Crystal & Space group & Case & Theory & Result & measured \\
\hline
Na2PdBr6 & R-3, #148 & - & LDA (VWN) & calculated minimum vertical band gap 1.102 eV & - \\
SnF4 & C2/c, #15 & pressurized to 3 GPa & rVV10 & calculated minimum vertical band gap 2.838 eV & - \\
Ag3CuS2 & I4_1/a, #88 & +1.6% (001) biaxial strain & HSE06 & calculated minimum vertical band gap 2.056 eV; median energy of optical transitions 4.952 eV & unstrained Ag3CuS2 (jalpaite, I41/amd): band gap = 1.05 eV (298 K, direct) \\
AgAlTiS4 & C2 & - & r2SCAN & calculated minimum vertical band gap 1.337 eV & - \\
C2H8MgN2O4S2 & P2_1/c, #14 & pressurized to 2 GPa & r2SCAN+D3(BJ) & calculated minimum vertical band gap 4.636 eV & - \\
GaAl5As4Sb2 & P3m1, #156 & shear strain of +3.6% between the [0001] and [1-100] directions & HSEsol & calculated minimum vertical band gap 0.528 eV & - \\
ZrSiS4 & I4_1/amd, #141 & - & evGW0@r2SCAN & calculated minimum vertical band gap 2.935 eV & - \\
SrSb2O4 & R-3m & - & M08-HX & calculated minimum vertical band gap 5.368 eV & - \\
LuF3 & P6_3/m, #176 & - & PBEsol & calculated minimum vertical band gap 7.954 eV & - \\
C7H8N4S & P2_1, #4 & pressurized to 2 GPa & evGW@r2SCAN & calculated minimum vertical band gap 5.440 eV & - \\
Sr3WO6 & C2/m & - & HSE06 & calculated minimum vertical band gap 4.587 eV; harmonic average of the effective mass of holes over crystal directions 2.431 m0; median energy of optical transitions 9.591 eV & - \\
Mg2Sc3GaO8 & R-3m, #166 & - & optPBE-vdW & calculated minimum vertical band gap 3.798 eV & - \\
C10H5Cl2NO2 & P-1, #2 & pressurized to 2 GPa & r2SCAN-L & calculated minimum vertical band gap 2.790 eV & - \\
β-Y2NCl3 & - & +1.2% strain applied along the [010] axis & LDA & calculated minimum vertical band gap 2.544 eV & - \\
LiBGeO4 & I-4, #82 & -0.5% (110) biaxial strain & GW (G0W0 from PBE) & calculated minimum vertical band gap 7.802 eV & - \\
Ta4Co5P5 & I-4, #82 & pressurized to 4 GPa & PBEsol & calculated minimum vertical band gap 1.185 eV & - \\
La2Ni2O7 & Fd-3m, #227 & - & HISS & calculated minimum vertical band gap 1.788 eV; harmonic average of the effective mass of holes over crystal directions 0.795 m0; Hill-averaged shear modulus G_H 98.34 GPa; VRH Young's modulus 253.5 GPa; elastic stiffness coefficient c11 299.9 GPa; elastic stiffness coefficient c12 150.4 GPa & - \\
HfSn4S4Se6 & P3m1 & - & DD-RSH-CAM & calculated minimum vertical band gap 1.745 eV; median energy of optical transitions 5.593 eV & - \\
alpha-GeSe & - & pressurized to 2 GPa & HSE12 & calculated minimum vertical band gap 1.539 eV & GeSe (orthorhombic layered, Pnma) at ambient pressure: smallest direct gap = 1.21 eV (300 K, photoreflectance) \\
Zn4SSePo2 & I-42m & +3% uniaxial strain along [110] & HSE06 & calculated minimum vertical band gap 0.873 eV & - \\
chalcopyrite CuGaS2 & I-42d, #122 & -3.6% (110) biaxial strain & HSE06 & calculated minimum vertical band gap 2.374 eV & unstrained CuGaS2 (I-42d): band gap = 2.4 eV \\
C24H16F4I2N2 & P-1, #2 & +2.4% [010] uniaxial strain, lateral dimensions fixed & MS-PBEl & calculated minimum vertical band gap 3.551 eV & - \\
Ga2Al3N5 & C2/m, #12 & - & evGW0@r2SCAN & calculated minimum vertical band gap 4.575 eV & Ga2Al3N5 (alloy, P63mc): band gap = 5.0 eV (film, 10 K, band-edge photoluminescence peak) \\
wurtzite-kesterite Ag2ZnSiS4 & - & - & SCAN0 & calculated minimum vertical band gap 4.002 eV & optical gap = 3.28 eV \\